DFT results

S1 Se1 Sn2 Te2 (P3m1), ε_biax = +1% in the (0001) plane / r2SCAN+rVV10 / N(E) within ~0.2 eV of EF 0.189 states/eV per atom / strain energy 1.691 meV/atom / mean in-plane normal stress in the tension-positive convention 1.012 GPa
Li2 Na1 O4 Ta1 (C2/m) / DFT-LDA / V/N 10.1 Å³/atom
CdZn3O4 (R3m) / GGA-PBEsol / arithmetic mean of the Voigt and Reuss shear moduli 30.22 GPa / VRH Young's modulus 84.15 GPa / second-order elastic constant C11 178.4 GPa / second-order elastic constant C12 101.8 GPa / second-order elastic constant C13 97.39 GPa / second-order elastic constant C33 228.3 GPa
La2PtGe (Amm2) / optB88-vdW / N(E) within ~0.2 eV of EF 0.492 states/eV per atom / average Fermi velocity 3.428 10⁵ m/s
Se2 Tl1 Y1 (P6_3/mmc) / DFT-LDA / V/N 26.6 Å³/atom
Al3PSb2 (P3m1) / HSE06 hybrid DFT / V/N 26.2 Å³/atom
La1 O6 Sr2 Ta1 (C2/m) / GGA-PBEsol / enthalpy of formation -3.19 eV/atom
calcium titanate-type magnesium aluminate / r2SCAN meta-GGA / ρ_calc 3.962 g/cm^3 / average distance from each atom to its closest neighbor 1.899 Å / cell parameter a 2.775 Å / lattice parameter b 9.170 Å / c-axis length 9.372 Å / shortest distance between aluminum and a neighbouring atom 1.836 Å; vs observed: a = 2.798, b = 9.253, c = 9.446 Å (single crystal, single-crystal X-ray diffraction, on the paper's own axes); MgAl2O4 (spinel): density = 3.6 g/cm³ (polycrystal, true density of electrofused product, pores excluded)
Sr2IrRhIn4 (Amm2) / DFT-LDA / N(E) within ~0.2 eV of EF 0.545 states/eV per atom
Ca2OTe (P4/nmm) / MACE-MPA-0 (machine-learned potential) / second-order elastic constant C11 65.36 GPa / second-order elastic constant C12 90.89 GPa / second-order elastic constant C13 9.46 GPa / second-order elastic constant C33 77.40 GPa / second-order elastic constant C44 15.09 GPa
Mo3 Ta2 W1 (Amm2) / GGA-PBEsol / computed VBM–CBM gap 0.00 eV
Fe2InGe (Fm-3m) / WC (remark: not the ground state) / magnetic moment 0.72 Bohr magnetons per atom